Q: What does PET-OMAD-S (machine-learned potential) give for ordered Ta0.25Nb0.75N (P-6m2) (+1.5% uniaxial strain along [0001], other dimensions held)?
A: The strain-induced change in total energy is 4.951 meV per atom and the longitudinal stress in uniaxial tension (+) or compression (−) is 9.914 GPa.

Q: What does r2SCAN+rVV10 give for TiTaNb5N7 (I4mm)?
A: The cell volume per atom is 11 Å³ per atom.

Q: What does DFT (PBE) give for NbRu (Pm-3m) (on the lattice of HfRu)?
A: The electronic density of states near the Fermi level (within about 0.2 eV) is 1.766 states/eV per atom and the average v_F is 2.797 10⁵ m/s.

Task: estimate the r2SCAN meta-GGA result for Hf2TiO6 (P-3m1) (on the lattice of Hf2ZrO6).
Answer: calculated bandgap 2.1 eV

Q: What does PET-OMAD-S (machine-learned potential) give for Ta2W3C2N3 (P3m1) (+1% biaxial strain in the (0001) plane)?
A: The cell volume per atom is 11 Å³ per atom.

Task: estimate the rVV10 result for ZnI2 (P4_2/nmc).
Answer: calculated bandgap 1.9 eV
In the lab, ZnI2 (I41/acd) shows a band gap of 4.75 eV.

Task: estimate the PET-OMAD-S+D3(BJ) (machine-learned potential) result for SiSe2 (Ibam) (-1.2% uniaxial strain along [001]).
Answer: cell volume per atom 24 Å³ per atom
Experimentally, unstrained SiSe2 (Ibam) has a volume of 28.25 Å³/atom (diffraction).

Q: What does DFT (PBEsol) give for Ge3Si3N8 (Pm) (-1% uniaxial strain along [001])?
A: The reciprocal of the direction-averaged inverse hole effective mass is 1.195 m0, the strain-induced change in total energy is 0.960 meV per atom and the longitudinal stress in uniaxial tension (+) or compression (−) is -2.350 GPa.

Task: estimate the DFT (PBE) result for Cr3MoO12 (P4).
Answer: cell volume per atom 14 Å³ per atom

Q: What does DFT (PBEsol) give for Ti3Mo2N5 (R-3m)?
A: The unit-cell parameter a is 2.974 angstrom, the unit-cell edge length c is 37.24 angstrom, the D_calc is 7.082 g/cm³ and the average distance from each atom to its closest neighbor is 2.102 angstrom.

Task: estimate the DFT (PBE) result for AlTaO4 (Cmc21) (on the lattice of ScTaO4).
Answer: average distance from each atom to its closest neighbor 1.862 angstrom and mean distance d_avg of the 7 nearest atoms from the Al site 2.289 angstrom

Task: estimate the MACE-MPA-0 (machine-learned potential) result for Pd2Ni6GeSi7 (Pm) (-2.25% uniaxial strain along [010]).
Answer: cell volume per atom 13 Å³ per atom

Q: What does DFT-LDA give for rutile HfO2 (+2% biaxial strain in the (001) plane)?
A: The calculated min. direct gap is 3.596 eV.
As measured, unstrained HfO2 (monoclinic, P21/c) has a smallest direct gap of 5.61 eV (powder, 300 K, diffuse reflectance).

Q: What does LAK give for Mo2P (I4_1/amd)?
A: The electronic density of states near the Fermi level (within about 0.2 eV) is 1.271 states/eV per atom.

Q: What does r2SCAN meta-GGA give for ordered Hg0.5Zn0.5S (Cm) (+1.5% uniaxial strain along [010])?
A: The cell volume per atom is 23 Å³ per atom.

Q: What does DFT-LDA give for LaSb2As3 (P-6m2) (+1.5% biaxial strain in the (10-10) plane)?
A: The cell volume per atom is 26 Å³ per atom.

Task: estimate the DFT (PBE) result for NaScHf2O6 (I-42m) (at 16 GPa).
Answer: unit-cell parameter a 5.364 angstrom, unit-cell edge length c 8.124 angstrom, D_calc 7.402 g/cm³, average distance from each atom to its closest neighbor 2.104 angstrom, smallest first-neighbour distance of scandium 2.096 angstrom and maximum first-shell Sc–neighbour separation r_max 2.096 angstrom

Q: What does rSCAN give for Cs2TlInBr6 (Fm-3m) (at 1.5 GPa)?
A: The calculated min. direct gap is 2.362 eV.

Q: What does DFT (PBEsol) give for W2MoSi6 (C222) (-0.5% biaxial strain in the (001) plane)?
A: The cell volume per atom is 13 Å³ per atom.

Task: estimate the DFT (PBEsol) result for Sc4AlBN6 (P3m1).
Answer: ΔE_f -1.3 eV atom⁻¹

Task: estimate the DFT (PBEsol) result for cubic diamond (C) (-1.5% biaxial strain in the (001) plane).
Answer: cell volume per atom 5 Å³ per atom
In experiments on unstrained C (Fd-3m), the volume is 5.67 Å³/atom (293 K, diffraction).

Task: estimate the r2SCAN meta-GGA result for AgCuTa2S6 (Cmmm).
Answer: cell volume per atom 20 Å³ per atom

Q: What does HSE06 hybrid DFT give for Ba3SnTi2O9 (P4/mmm)?
A: The calculated bandgap is 3.2 eV.

Task: estimate the r2SCAN meta-GGA result for SrIn2Si2 (I4/mmm).
Answer: D_calc 5.069 g/cm³, average distance from each atom to its closest neighbor 2.776 angstrom, unit-cell parameter a 5.002 angstrom, unit-cell edge length c 9.777 angstrom and mean distance d_avg of the 4 nearest atoms from the In site 2.794 angstrom